Crystal	Space group	Case	experimental value	Theory	Remark	Result
orthorhombic cesium lead bromide	Pnma	-	-	PET-OMAD-S (machine-learned potential)	-	ΔE_f -1.4 eV/atom
Bi₃SbTe₆	-	ultrathin sheet	-	DFT (r2SCAN)	-	theoretical band gap E_g 1.1 eV
beta-yttrium pyrosilicate	-	-	-	HSE06@PBE	-	theoretical smallest valence-to-conduction band gap at the same k-point 6.691 eV
Au₂CuAl	I4̄m2	-	-	EAM (force field)	-	compression modulus 131 GPa
InGaP2	P3m1	+4.5% biaxial strain in the (0001) plane, other dimensions held	unstrained InGaP2 (alloy, F-43m): highest zone-centre phonon = 372 cm⁻¹ (infrared transmission)	PET-OMat-S+D3(BJ) (machine-learned potential)	without LO-TO splitting	top zone-centre optical mode 337 cm^-1
Na₂NiAlF₇	Imma	-	-	DFT-PBEsol	-	lowest Γ-point phonon frequency excluding acoustic modes (imaginary reported as negative) 19.91 cm^-1
Cd₂ZnTe₃	I4̄m2	-2% uniaxial deformation along [001]	-	PET-OMAD-S+D3(BJ) (machine-learned potential)	-	lowest Γ-point phonon frequency excluding acoustic modes (imaginary reported as negative) 32.76 cm^-1
SnSi₅C₆	R3	-2.25% axial strain along [11̄00] at fixed cross-section	-	GFN1-xTB (tight binding)	-	ΔE vs. the undeformed cell 6.945 meV/atom; σ_uniaxial (tensile > 0) -8.712 GPa
HfMoS₄	-	ultrathin sheet, strained +0.75% along both in-plane axes	-	DFT-PBEsol	-	nearest-neighbor distance averaged over all atoms 2.439 angstrom; distance between the outermost atomic planes 3.138 angstrom; distance from hafnium to the closest atom in its first coordination shell 2.500 angstrom; longest Hf bond length in the first coordination shell 2.572 angstrom
Co₂ZrSi₂	I4/mmm	-2.25% axial strain along [110] at fixed cross-section	-	DFT-PBEsol	-	electronic density of states near the Fermi level (within about 0.2 eV) 0.475 states/eV per atom; ΔE vs. the undeformed cell 8.334 meV/atom; σ_uniaxial (tensile > 0) -9.386 GPa
Li₂AgIn	F4̄3m	-	-	DFT-PBEsol	without LO-TO splitting	top zone-centre optical mode 353 cm^-1
Sc₃In₂N₅	Immm	-	-	DFT-PBEsol	-	compression modulus 199 GPa
CdZn₃F₈	C2/m	-	-	DFT-PBEsol	doubtful	directional harmonic mean hole mass ⟨1/m_h*⟩⁻¹ 2.195 m_e
tin dioxide	P6₂22	-	SnO2 (tetragonal, P42/mnm): formation enthalpy = -577.6 kJ/mol (298.15 K)	PBE+D3	-	ΔE_f -1.0 eV/atom
cristobalite-type boron phosphate	I4̄	biaxially strained by -3% in the (001) plane	-	DFT-PBE	-	total (electronic + ionic) dielectric constant 5
CdPbBi2	P-4m2	at 2 GPa	-	DFT-PBE	-	V/N 39 Å3/atom
PdNi	Pm-3m	-	-	DFT-PBE	-	V/N 13 Å3/atom
HfGeSi	Fdd2	fixed TiGeSi cell	-	DFT (r2SCAN)	-	nearest-neighbor distance averaged over all atoms 2.565 angstrom; average nearest-neighbor distance at the 10-coordinate Hf site 2.734 angstrom
BaSrTi2O6	Cm	+1.5% shear strain between [100] and [010]	-	DFT-PBEsol	-	effective mass of electrons 0.65 m_e
Cd₂SeTe	P4̄m2	-	-	DFT-PBE	-	lowest Γ-point phonon frequency excluding acoustic modes (imaginary reported as negative) 36.97 cm^-1
BaPbZr2O6	P4/mmm	-4.5% uniaxial strain along [110]	-	PBE0@PBE	-	theoretical smallest valence-to-conduction band gap at the same k-point 5.511 eV
PbZrN₂	P4/nmm	-	-	DFT (r2SCAN)	-	V/N 16 Å3/atom
Mo4InSe8	F-43m	+3% uniaxial strain along [110]	-	DFT (r2SCAN)	doubtful: the cells may differ in a second way, such as a distortion that only some of them made, so their differences needn't come from the stated change	maximum site-projected spin moment 0.264 μB
NbV₂MoO₆	R3	-	-	PW91	doubtful	maximum site-projected spin moment 1.609 μB
YPbPS	P4/mmm	biaxially strained by -1.5% in the (001) plane	-	DFT-PBE	-	lowest Γ-point phonon frequency excluding acoustic modes (imaginary reported as negative) 62.64 cm^-1
TaMoS₃Se	P3̄m1	-1.2% uniaxial deformation along [112̄0]	-	PBE+D3(BJ)	-	lattice parameter a 3.257 angstrom; cell parameter along the c axis 24.37 angstrom; crystal density 6.760 g/cc; nearest-neighbor distance averaged over all atoms 2.448 angstrom; distance from sulfur to the closest atom in its first coordination shell 2.417 angstrom; longest S bond length in the first coordination shell 2.443 angstrom
Na₂In₂GeS₆	Cc	+1.6% axial strain along [001] at fixed cross-section	-	DFT-PBEsol	-	ΔE vs. the undeformed cell 0.627 meV/atom; σ_uniaxial (tensile > 0) 0.694 GPa
bcc indium	-	-	In (I4/mmm): volume = 26.02 Å³/atom (diffraction)	PET-MAD-S 1.6 (machine-learned potential)	-	V/N 26 Å3/atom
rutile-type zirconium dioxide	-	(001) plane strained biaxially by +3.6%, remaining dimensions unchanged	unstrained ZrO2 (monoclinic, P21/c): highest zone-centre phonon = 757 cm⁻¹ (highest Raman-active mode, Raman spectroscopy)	PET-MAD-S 1.6 (machine-learned potential)	without LO-TO splitting	top zone-centre optical mode 704 cm^-1
La₃YN	Pm3̄m	-	-	DFT-PBEsol	without LO-TO splitting	top zone-centre optical mode 233 cm^-1
PZO	Pnma	+1% uniaxial deformation along [010]	unstrained PbZrO3 (Pbam): volume = 14.25 Å³/atom (300 K, diffraction)	PET-OMat-S+D3(BJ) (machine-learned potential)	-	V/N 14 Å3/atom
Sr₂HfSnO₆	P4/m	-	-	DFT-PBEsol	doubtful	effective mass of electrons 0.37 m_e